DFT results

Q: What does PET-OMat-S (machine-learned potential) give for PbSnSi₁₄ (P4̄2m, no. 111)?
A: The lowest optical phonon at the zone centre (negative if imaginary) is 65.59 cm⁻¹.

Task: estimate the SevenNet-l3i5 (machine-learned potential) result for VTiC₂ (Fd3̄m, no. 227).
Answer: transverse speed of sound in a polycrystal 5.427 km/s and elastic Debye temperature 845.2 K

Task: estimate the LDA result for Mg₃SeTe₂ (Imm2, no. 44) (+2.25% biaxial strain in the (010) plane).
Answer: volume 30.4 Å³ per atom

Q: What does MACE-MPA-0+D3(BJ) (machine-learned potential) give for CdCs₂S₂O₆ (R3̄m, no. 166)?
A: The formation energy is -1.74 eV per atom.

Q: What does PBE+D3(BJ) give for SnZnO2 (P4mm) (remark: doubtful)?
A: The mean electron effective mass is 0.32 electron masses.

Q: What does MS2 give for Fe₄MnB₂P (I4/mcm, no. 140) (-4.5% biaxial strain in the (100) plane)?
A: The net magnetic moment is 1.06 μB per atom.
Experiment gives unstrained Fe4MnB2P (alloy, tetragonal Cr5B3 type, I4/mcm) a saturation moment per atom of 0.9387 μB (5 K, SQUID magnetometry).

Q: What does PET-OMat-S (machine-learned potential) give for Al3Au (Pm-3m)?
A: The volume is 16.4 Å³ per atom.

Task: estimate the r2SCAN+rVV10 result for VTl₃Se₄ (I4̄3m, no. 217).
Answer: volume 29.0 Å³ per atom

Q: What does r²SCAN give for Pt₂Th (Fd3̄m, no. 227) (on the lattice of ThIr2)?
A: The Poisson's ratio (Hill average) is 0.330, the longitudinal speed of sound in a polycrystal is 4.376 km/s, the transverse speed of sound in a polycrystal is 2.205 km/s and the elastic Debye temperature is 276.6 K.

Task: estimate the GFN1-xTB (tight binding) result for ordered NiGe₀.₂₅Si₀.₇₅ (Pm, no. 6) (+1% biaxial strain in the (001) plane) (remark: doubtful: it relaxed to a cell whose proportions differ from the given one's by over 8%).
Answer: energy relative to the unstrained cell 0.872 meV/atom and mean in-plane stress, positive in tension 1.158 GPa

Q: What does AM05 give for In₃ScO₆ (P3̄m1, no. 164)?
A: The mean electron effective mass is 0.23 electron masses.

Task: estimate the BLYP result for cubic lead hafnate (remark: doubtful).
Answer: hole mass (harmonic mean over directions) 1.671 m_e

Q: What does WC give for simple cubic Bi (Pm-3m)?
A: The density of states within about 0.2 eV of the Fermi level is 0.550 states/eV per atom and the mean Fermi velocity is 16.97 10⁵ m/s.

Q: What does PBEsol give for a sheet of CuF2 (on the lattice of AgF2) (remark: doubtful)?
A: The work function is 7.14 eV.

Q: What does rev-vdW-DF2 give for PtHfS₂Se₂ (P2/m, no. 10) (remark: without LO-TO splitting)?
A: The highest zone-center phonon frequency is 319 cm⁻¹.

Q: What does MACE-MPA-0 (machine-learned potential) give for NiPd₂TiSi₄ (Pm, no. 6)?
A: The shear modulus (Hill average) is 47.71 GPa and the Young's modulus (Hill average) is 127.7 GPa.

Q: What does HSEsol give for K4SbVO6 (P3)?
A: The computed band gap is 2.83 eV.

Q: What does PBE+D3(BJ) give for a two-dimensional structure of PbBrI?
A: The hole mass (harmonic mean over directions) is 1.443 m_e.

Task: estimate the LAK result for Sn₄Ga (Ccce, no. 68) (remark: doubtful).
Answer: density of states within about 0.2 eV of the Fermi level 0.499 states/eV per atom

Task: estimate the r²SCAN result for Ge₃Hf₃N₈ (P6̄, no. 174).
Answer: computed smallest direct gap 2.044 eV

Q: What does PBE give for PtAs2 (Pa-3)?
A: The lowest optical phonon at the zone centre (negative if imaginary) is 97.31 cm⁻¹.

Q: What does PBE give for Cd₂SbBr (P3m1, no. 156)?
A: The volume is 37.2 Å³ per atom.

Q: What does PBEsol give for Al₃Nb₂Ti₃ (P6₃/mcm, no. 193) (-1.5% biaxial strain in the (10-10) plane)?
A: The volume is 16.7 Å³ per atom.

Task: estimate the PBEsol result for Ga₂In₂As₃Sb (Cm, no. 8) (-3% biaxial strain in the (001) plane).
Answer: longest distance from In to its first shell of neighbours 2.754 Å and strain normal to the (001) plane 2.725 %